Simulation summary

LaMnPS in P4/nmm, under 4 GPa pressure by DFT-PBEsol → atomic volume 17.4 Å³/atom
MgSeSnTe in P3m1 by RPBE → atomic volume 35.8 Å³/atom
Al2GaLuO6 in Cm by PET-OMat-S (machine-learned potential) → atomic volume 11.5 Å³/atom
delta-WN in P-6m2 by PW91 → atomic volume 10.4 Å³/atom [observed: volume = 10.23 Å³/atom (diffraction)]
Ge3Nb5 in I4/mcm, biaxial ε∥ = -2%, (001) plane by MACE-MPA-0 (machine-learned potential) → atomic volume 16.5 Å³/atom
LaLiO12Pb2Ti4 in I4/mmm by DFT (LDA) → atomic volume 11.5 Å³/atom
ReSTe in P-6m2 by PBE+D3(BJ) → atomic volume 19.9 Å³/atom [observed: ReSTe (F-43m): volume = 21.19 Å³/atom (diffraction)]
B2CrSc in P63/mmc by DFT-PBE → atomic volume 11.6 Å³/atom